AuBe5-type Ni₅Hf by DFT-r2SCAN -> calculated electronic band gap 0.0 eV
Rb₃SiF₇ (P4/mbm) by DFT-r2SCAN -> calculated electronic band gap 6.8 eV
magnesium thioindate (P4₁22) by DFT-HSE06 -> calculated electronic band gap 2.0 eV
Sc₄SiTe₃ (P2/c) by DFT-HSE06 -> calculated electronic band gap 0.0 eV
TiCrFeAl (F-43m) by DFT-HSE06 -> calculated electronic band gap 1.3 eV
Ni₂Se₃ (P3̄1c) by DFT-HSE06 -> calculated electronic band gap 0.0 eV
SrHfO3 (Imma) by DFT-HSE06 -> calculated electronic band gap 5.6 eV [measured: SrHfO3 (cubic perovskite, Pm-3m): band gap 6.1 eV]
BiLa₆Sb₂As₃ (C2/m) by DFT-HSE06 -> calculated electronic band gap 0.0 eV
(C₄H₆O₄)(CH₄N₂S)₂ (P1̄) by DFT-HSE06 -> calculated electronic band gap 3.7 eV
cubic ZnIn2S4 (Fd-3m) by DFT-HSE06 -> calculated electronic band gap 2.4 eV [measured: band gap 2.0 eV (powder, UV-vis absorption edge)]
NbFe₂Ba₃O₉ (P3̄m1) by r2SCAN+U -> calculated electronic band gap 0.0 eV
TlCsSeO₄ (I4̄) by DFT-HSE06 -> calculated electronic band gap 5.3 eV
C12H14N2S6 (P-1) by DFT-HSE06 -> calculated electronic band gap 1.6 eV
Tl₂GeS₃ (P1̄) by DFT-HSE06 -> calculated electronic band gap 2.2 eV [measured: band gap 2.3 eV]
EuTlS₂ (R3̄m) by DFT-HSE06 -> calculated electronic band gap 0.4 eV
ferrous tungstate (Pbcn) by DFT-HSE06 -> calculated electronic band gap 2.0 eV
Al₂PdSr (Cmcm) by DFT-r2SCAN -> calculated electronic band gap 0.0 eV
PtK₄O₄ (C2/m) by DFT-HSE06 -> calculated electronic band gap 1.5 eV
IrAg2Ga8 (C2/m) by DFT-r2SCAN -> calculated electronic band gap 0.0 eV
RhNi₃La₄ (Pmm2) by DFT-r2SCAN -> calculated electronic band gap 0.0 eV
C₁₀H₂₈Cl₄N₄O₄ (P1̄) by DFT-HSE06 -> calculated electronic band gap 7.0 eV
Au₂Cs₃Br₇ (I4/mmm) by DFT-HSE06 -> calculated electronic band gap 0.0 eV
CrN (P63/mmc) by GW (G₀W₀@r2SCAN) -> calculated electronic band gap 1.5 eV
Ga-1212 GaCu₂EuSr₂O₇ by DFT-HSE06 -> calculated electronic band gap 2.6 eV